At the AM05 level, AgCuPS4 (I-4) (under biaxial strain of -3% in the (001) plane) shows an electronic density of states near the Fermi level (within about 0.2 eV) of 0.808 states/eV per atom.

At the r2SCAN+rVV10 level, BeAg2GeTe4 (I-42m) (same cell size and shape as BeAg2SnTe4) shows an electronic density of states near the Fermi level (within about 0.2 eV) of 0.199 states/eV per atom.

Experiment gives SiC (3C (zinc blende), F-43m) a highest zone-centre phonon of 797.5 cm⁻¹ (292 K, FTIR reflectance). According to HSE06, 6H-SiC (P63mc) (remark: without LO-TO splitting) has a highest optical phonon frequency at Γ of 970 cm⁻¹.

According to PBEsol, Al3AsSb2 (P63mc) has a calculated min. direct gap of 0.302 eV.

At the MACE-MPA-0 (machine-learned potential) level, BaAs2Sb (C2/m) shows a G_VRH of 10.68 GPa, a Hill-averaged Young's modulus of 28.86 GPa, a Voigt-Reuss-Hill Poisson ratio ν_VRH of 0.351, a longitudinal sound velocity vl (polycrystalline) of 2.932 km s⁻¹, a vt (polycrystal) of 1.404 km s⁻¹ and a Debye temperature from elastic constants of 149.1 K.

According to r²SCAN, TiMoNiAl (F-43m) has a formation energy of -0.23 eV per atom.

According to r2SCAN+D3(BJ), ordered Ga0.5Al0.5N (P4/nmm) (P = 2 GPa) has a calculated E_gap of 2.67 eV.

At the r²SCAN level, Mg2GaBiO6 (R3) (-4.5% biaxial strain in the (10-10) plane, other dimensions held) shows an εs of 11.0.